Simulation summary

Task: estimate the DFT-HSE06 result for a neutral vacancy on the lanthanum sublattice (site 2 of 2) in CaLa3Te4 (P6_3/mmc, hexagonal) (64-site supercell).
Answer: density of states within about 0.4 eV of the Fermi level 0.432 states/eV per atom

Task: estimate the DFT-HSE06 result for a neutral vacancy on the arsenic sublattice (site 1 of 3) in In3Ga3N2As4 (Cm, monoclinic) (36-site supercell).
Answer: calculated gap between filled and empty levels 0.000 eV

Q: What does DFT-PBEsol give for Fe3Co2Pt4 (C2/m, monoclinic)?
A: The lattice constant a is 8.326 Å, the lattice constant b is 3.757 Å, the lattice constant c is 7.890 Å, the density is 15.11 g/cm³, the mean distance to the nearest neighbour is 2.589 Å and the β of the conventional cell is 108.3 °.

Q: What does r2SCAN+SOC give for the (010) surface of InNbO4 (P2/c) (5.8 Å film)?
A: The ionization energy is 7.51 eV.

Q: What does DFT-HSE06 give for Zr3Sn (Pm-3m)?
A: The density of states within about 0.4 eV of the Fermi level is 0.832 states/eV per atom.

Q: What does DFT-HSE06 give for a neutral native arsenic interstitial in Ga4Al4P5As3 (Pmm2, orthorhombic) (32-site supercell) (remark: doubtful: the cell, or its vacuum, may be too small for this result)?
A: The calculated gap between filled and empty levels is 0.000 eV.

Task: estimate the DFT-PBEsol result for Ta7NbC4 (P3m1, trigonal).
Answer: formation energy -0.65 eV per atom

Task: estimate the HISS+SOC result for a neutral oxygen interstitial in AgHg2InS4 (I-42m, tetragonal) (32-site supercell).
Answer: calculated widest gap near the Fermi level 1.474 eV and calculated gap between filled and empty levels 1.474 eV

Q: What does DFT-HSE06 give for the (11-20) surface plane of RbLiHgF6 (P312, trigonal) (10.8 Å thick film)?
A: The electron affinity is 7.94 eV.

Q: What does DFT-r2SCAN give for sulfur-site nitrogen in a sheet of tantalum disulfide (doped with 4.17% nitrogen)?
A: The density of states within about 0.4 eV of the Fermi level is 0.300 states/eV per atom.

Q: What does BLYP give for Br substituting for O in α-TeO2 (P41212) (1 in 16) (remark: doubtful: it includes the strain energy of another functional's geometry)?
A: The substitution energy is 2.84 eV.

Task: estimate the DFT-r2SCAN result for substitutional magnesium (14-fold site) in A15 chromium (site fraction 1/32).
Answer: density of states within about 0.4 eV of the Fermi level 0.747 states/eV per atom

Task: estimate the DFT-r2SCAN result for a (11-20) thin film of PdAuSnSb (t ≈ 8 Å, outermost Sn atoms replaced with Si).
Answer: calculated band gap 0.00 eV

Q: What does DFT-r2SCAN give for a (11-20) thin film of BaLaAu4 (thickness ≈ 7 Å, indices referred to the ordered cell, Pt substituted for the outermost Au)?
A: The work function is 3.47 eV.

Task: estimate the MS-B86bl result for sulfur-site nitrogen in Cs4SSe (R-3m, rhombohedral) (site fraction 1/4).
Answer: net spin moment of the cell 1.002 μB and largest spin moment on one atom 0.605 μB

Q: What does B3LYP give for TiSn2S2Se4 (P-3m1)?
A: The calculated widest gap near the Fermi level is 1.048 eV and the calculated gap between filled and empty levels is 1.048 eV.

Q: What does DFT-PBEsol give for L21 TmAg2In?
A: The volume is 20.5 Å³ per atom.
As measured, it has a volume of 20.24 Å³/atom (diffraction).

Task: estimate the DFT-r2SCAN result for zirconium-site hafnium in SrZrTeO6 (P312, trigonal) (site fraction 1/6).
Answer: lattice constant a 5.408 Å, lattice constant c 5.278 Å, mean distance from the doped site to its 6 nearest neighbours 2.089 Å and change in volume per atom -0.120 %

Q: What does DFT-HSE06 give for the (11-20) surface plane of Cd4ZnSTe4 (R3m, rhombohedral) (6.6 Å thick film)?
A: The surface energy is 0.25 J/m².

Task: estimate the DFT-HSE06 result for a neutral indium antisite on the silver site in La2AgIn3 (P3m1, trigonal) (36-site supercell).
Answer: density of states within about 0.4 eV of the Fermi level 0.364 states/eV per atom

Q: What does r2SCAN+SOC give for germanium-site copper (site 2 of 3) in La2Pd3ZnGe4 (C222, orthorhombic) (site fraction 1/12)?
A: The density of states within about 0.4 eV of the Fermi level is 0.399 states/eV per atom.

Q: What does DFT-HSE06 give for CsLuTe2 (R-3m, rhombohedral)?
A: The calculated smallest direct gap is 2.717 eV.

Q: What does SevenNet-l3i5+D3(BJ) (machine-learned potential) give for Y4N2BrCl5 (Cm)?
A: The transverse speed of sound in a polycrystal is 2.268 km/s and the elastic Debye temperature is 265.6 K.

Q: What does DFT-r2SCAN give for the (010) surface plane of SrCuMnSe3 (P2_1/m, monoclinic) (3.9 Å thick film)?
A: The magnetic moment is 0.67 μB per atom.

Q: What does DFT-r2SCAN give for ZrUS2Se2 (Pmn2_1, orthorhombic)?
A: The magnetic moment is 0.33 μB per atom.

Task: estimate the DFT-PBEsol result for a neutral vacancy on the palladium sublattice (4-fold site) in ScPd7P2 (I4/mmm, tetragonal) (30-site supercell).
Answer: density of states within about 0.4 eV of the Fermi level 0.374 states/eV per atom

Q: What does vdW-DF-cx give for the (001) surface plane of lutetium niobate (C2/m, monoclinic) (20.2 Å thick film)?
A: The calculated band gap is 2.83 eV.

Task: estimate the DFT-PBEsol result for Zr3Cr2N5 (C2/m, monoclinic).
Answer: volume 10.5 Å³ per atom

Q: What does DFT-r2SCAN give for a neutral iron antisite on the platinum site (site 3 of 5) in TaFePt14 (P4/mmm, tetragonal) (32-site supercell)?
A: The density of states within about 0.4 eV of the Fermi level is 0.901 states/eV per atom, the spin polarisation near the Fermi level is -4.37 %, the net spin moment of the cell is 14.72 μB and the largest spin moment on one atom is 3.591 μB.

Q: What does DFT-PBEsol give for rhenium-site copper in ReSTe (F-43m, cubic) (doped with 25% copper)?
A: The calculated gap between filled and empty levels is 0.000 eV.

Q: What does HISS give for Pt3NiSe8 (R-3m, rhombohedral)?
A: The density of states within about 0.4 eV of the Fermi level is 0.071 states/eV per atom.

Q: What does PET-MAD-S 1.6 (machine-learned potential) give for Be2SnSiSb2As2 (P1)?
A: The bulk modulus is 62 GPa.